Simulation summary

compound, symmetry, system, theory, remark, mean atomic volume [Å3/atom], expt.
Zn3CuS4, P-43m, +1% uniaxial strain along [111], SevenNet-0 (machine-learned potential), -, 19.9, -
Al1 Au3 Mg4, "R-3m, No. 166", -, GGA-PBEsol, -, 17.6, -
tetragonal Mo2N, -, uniaxial strain ε = +2.4% along [110], r²SCAN, -, 12.1, unstrained Mo2N (I41/amd): volume = 11.76 Å³/atom (diffraction)
Ge2 S1 Sn4 Te5, "P3m1, No. 156", -, MACE-MPA-0 (machine-learned potential), -, 30.3, -
C4H4FN3O, P21/c, at 4 GPa, r²SCAN+D3(BJ), -, 7.8, "C4H4FN3O (P21/c) at ambient pressure: volume = 9.46 Å³/atom (150 K, diffraction)"
Mg1 O4 V2, "I4_1/amd, No. 141", at 2.5 gigapascals, r²SCAN, -, 10.4, Mg1 O4 V2 (Fd-3m) at ambient pressure: volume = 10.66 Å³/atom (diffraction)
TiPt8, I4/mmm, -1% uniaxial strain along [110], GGA-PBEsol, -, 14.8, unstrained TiPt8 (I4/mmm): volume = 14.96 Å³/atom (diffraction)
Ga4 Hf1 Ti2, "Immm, No. 71", -, HISS, -, 16.2, -
Ni1 O3 Se1, "Pnma, No. 62", under biaxial strain of -3% in the (001) plane, GGA-PBEsol, not the ground state, 10.2, -
Ca1 O12 Zn7, "Im-3, No. 204", -, r²SCAN, -, 10.3, -
As1 Mn1 Mo1, "P-43m, No. 215", uniaxial strain ε = +0.75% along [110], GGA-PBEsol, -, 15.1, -
Co2 Ni3 Pt2, "C2/m, No. 12", uniaxial strain ε = +0.8% along [010], PET-OMat-S (machine-learned potential), -, 12.3, -
α-cristobalite SiO2, -, -, r²SCAN, -, 14.4, "volume = 14.36 Å³/atom (301 K, diffraction)"
B4 Cr2 In1 Ta1, "Pmmm, No. 47", -, HSE06, -, 10.0, -
ZrS3, Cmcm, +0.5% uniaxial strain along [001], rev-vdW-DF2, -, 21.1, -
Co1 Hf4 Pt3, "Pm, No. 6", -, r²SCAN, -, 17.9, -
Hf1 Ni2 Ru4 Zn1, "Amm2, No. 38", under biaxial strain of -1.5% in the (001) plane, r²SCAN+rVV10, -, 13.4, -
Mo2 Si2 V1, "P4/mbm, No. 127", under biaxial strain of -1.2% in the (001) plane, PET-MAD-S 1.6 (machine-learned potential), -, 13.7, -
Mn1 P1 Sr1 Zn1, "P4/nmm, No. 129", -, PET-OMat-S (machine-learned potential), -, 20.7, -
K4 Mg2 Si1 Sn1, "Amm2, No. 38", -, r²SCAN, -, 36.8, -
Ge1 O1, "Cmce, No. 64", -, MACE-MPA-0 (machine-learned potential), -, 15.7, -
Ag1 Bi1 Se4 Si1, "P1, No. 1", -, PET-OMAD-S (machine-learned potential), -, 26.6, -
C10H6S2, "P-1, No. 2", at 1.5 gigapascals, HSE06+D3, -, 10.5, "C10H6S2 (P-1) at ambient pressure: volume = 11.80 Å³/atom (298 K, diffraction)"
Mo2 W5, "R-3m, No. 166", -, r²SCAN, -, 15.8, -
Ge1 Ni2 Se4, "Fd-3m, No. 227", -, r²SCAN, -, 19.7, -
Mn4 Ni1, "I4/m, No. 87", -, GGA-PBEsol, -, 10.3, -
Al1 Ta5, "C2/m, No. 12", -, r²SCAN+SOC, -, 17.7, -
Ni5 P1 Tl1, "P4/mmm, No. 123", -, SevenNet-l3i5 (machine-learned potential), -, 12.8, -
Ag1 Ti1, "I4_1/amd, No. 141", -, EAM (force field), -, 17.7, Ag1 Ti1 (P4/mmm): volume = 17.17 Å³/atom (diffraction)
Ba3SrFe2Se9, P3m1, at 6 GPa, r²SCAN, not the ground state, 24.9, -
Nb5WCo4, P4/mmm, -, PET-OMat-S (machine-learned potential), doubtful: it relaxed to a cell whose proportions differ from the given one's by over 8%, 15.3, -
Mo2 S2 Se1 Te5 W2, "Cm, No. 8", under biaxial strain of +1.5% in the (001) plane, r²SCAN+D3(BJ), -, 23.9, -